Na2Li2SnO4 [C2/m] by DFT-PBEsol => volume per atom 12 Å³/atom
AgHg2ScSe4 [No. 121] by SevenNet-l3i5 (machine-learned potential) => volume per atom 30 Å³/atom
WFe2Ni [No. 123], at 2.5 GPa by PET-OMat-S (machine-learned potential) => volume per atom 12 Å³/atom
Cs3TaTe2Po2 [No. 42] by PET-MAD-S 1.6 (machine-learned potential) => volume per atom 50 Å³/atom
Pd3PtGe4 [Pm] by HSE12s+SOC => volume per atom 16 Å³/atom
IrPtAl2 [No. 67] by DFT-PBEsol => volume per atom 14 Å³/atom
Hg4SSeTe2 [P-42m] by Stillinger-Weber (force field) => volume per atom 30 Å³/atom
LaAsTe [P4/nmm] by MACE-MPA-0 (machine-learned potential) => volume per atom 29 Å³/atom; vs observed: LaAsTe (Pnma): volume = 28.05 Å³/atom (153 K, diffraction)
Sc3PTe2 [I4/mmm] by TM => volume per atom 23 Å³/atom
Sn4Se3Te [No. 166], +0.75% biaxial strain in the (0001) plane by PET-OMat-S (machine-learned potential) => volume per atom 29 Å³/atom
HfVSn [No. 139] by BLYP => volume per atom 20 Å³/atom
CaNi3 [No. 166] by DFT-r2SCAN => volume per atom 17 Å³/atom
C3Si5Ge8 [R3m] by DFT-PBEsol => volume per atom 18 Å³/atom
YSc2AlN4 [Pmmm] by DFT-r2SCAN => volume per atom 11 Å³/atom
AgHg2GaO4 [No. 121] by MS1 => volume per atom 16 Å³/atom
B3As2Sb [No. 119] by WC => volume per atom 15 Å³/atom